1. cubic W3Fe intermetallic in Fm-3m: revTPSS (remark: not the ground state) average volume per atom 14.5 Å³ per atom
2. YNbO4 in C2/m: r2SCAN average volume per atom 15.3 Å³ per atom; vs lab value: YNbO4 (C2/c): volume = 12.36 Å³/atom (diffraction)
3. AlN in Fm-3m: SG4 average volume per atom 8.2 Å³ per atom; vs lab value: AlN (P63mc): volume = 10.43 Å³/atom (diffraction)
4. orthorhombic NiB (nickel monoboride) in Cmcm: LDA average volume per atom 7.6 Å³ per atom; vs lab value: volume = 8.02 Å³/atom (diffraction)
5. orthorhombic AgAu2Cu5 intermetallic in Cmmm: r2SCAN average volume per atom 13.8 Å³ per atom
6. AuGeAs2 in C2/m, at 20 GPa: HISS+SOC average volume per atom 16.7 Å³ per atom
7. trigonal RuCoPbO6 (ruthenium cobalt lead oxide) in P312, at 8 GPa: PBEsol (remark: doubtful) average volume per atom 11.1 Å³ per atom
8. tetragonal Ba2SrLa3Ca6 intermetallic in I4mm, +3% biaxial strain in the (110) plane: PBEsol average volume per atom 43.7 Å³ per atom
9. monoclinic Mg2ZnN2 (magnesium zinc nitride) in C2/m: optB88-vdW average volume per atom 13.7 Å³ per atom
10. rhombohedral Pb3Sn2S4Se in R3m: LDA average volume per atom 24.4 Å³ per atom
11. tetragonal SrAu2As2 (strontium gold arsenide) in I4/mmm: PET-OMAD-S (machine-learned potential) average volume per atom 21.6 Å³ per atom
12. orthorhombic Ca2PF in Pmmn, +2% biaxial strain in the (001) plane: r2SCAN+D3(BJ) average volume per atom 21.3 Å³ per atom